Computed values

Calculations on YLaSiGeO<sub>7</sub> [P1, #1] (+2.4% (010) biaxial strain) with r2SCAN yield a directional harmonic mean hole mass ⟨1/m<sub>h</sub>*⟩⁻¹ of 2.820 m₀.
With HSE06, we obtain for ordered In<sub>0.5</sub>Al<sub>0.5</sub>P<sub>0.5</sub>As<sub>0.5</sub> [Pmm2, #25] (+1% uniaxial deformation along [100]) a theoretical minimum vertical band gap of 1.844 eV.
With PBE, we obtain for Ga5AlN6 [P3m1] (-3.6% biaxial strain in the (10-10) plane) (remark: without LO-TO splitting) a highest optical phonon frequency at Γ of 805 cm-1.
Calculations on CdZn2S2Te [P3m1] (-0.5% biaxial strain in the (11-20) plane) with PBEsol yield a strain energy of 0.472 meV per atom and an average in-plane stress (σ<sub>xx</sub> + σ<sub>yy</sub>)/2 (tensile > 0) of -0.517 GPa.
Calculations on lanthanum scandium oxide (La<sub>5</sub>ScO<sub>9</sub>) [P3m1, #156] with SevenNet-l3i5 (machine-learned potential) yield an average volume per atom of 15.8 Å3/atom.
Calculations on CdHgSTe [P3m1] with PBE0 yield a theoretical minimum vertical band gap of 0.809 eV.
When HfN (Fm-3m) is measured, the volume is 11.53 Å³/atom (diffraction). Calculations on rock-salt HfN [Fm-3m] with r2SCAN yield an average volume per atom of 11.5 Å3/atom.
Calculations on ordered AlP<sub>0.375</sub>As<sub>0.625</sub> [Pm, #6] (-1.2% uniaxial deformation along [001]) with GFN1-xTB (tight binding) yield a strain energy of 0.999 meV per atom and a uniaxial stress (tension positive) of -1.240 GPa.
Experimentally, unstrained CeO2 (cubic, Fm-3m) has a refractive index of 2.2 (at 5000 nm). Experimentally, unstrained CeO2 (fluorite, Fm-3m) has an electronic permittivity of 5.31. Calculations on ceria (CeO<sub>2</sub>) ([110]–[001] shear strain: +3%) with PBE yield a wavenumber of the lowest-lying optical phonon at the Brillouin zone centre (negative if imaginary) of 249.8 cm-1, an orientationally averaged electronic relative permittivity ε<sub>r</sub>,∞ of 7.932 and an isotropically averaged refractive index n(λ → ∞) of 2.816.
Calculations on CoHfO3 [R-3] with PET-OMat-S (machine-learned potential) yield an average volume per atom of 11.7 Å3/atom.
Calculations on Hf3S5Se [P3m1] with PBE+D3(BJ) yield a wavenumber of the lowest-lying optical phonon at the Brillouin zone centre (negative if imaginary) of 21.03 cm-1.
Calculations on lithium iron oxide (Li<sub>5</sub>Fe<sub>7</sub>O<sub>12</sub>) [C2, #5] with PBE+U yield a net spin moment of 0.54 μB per atom.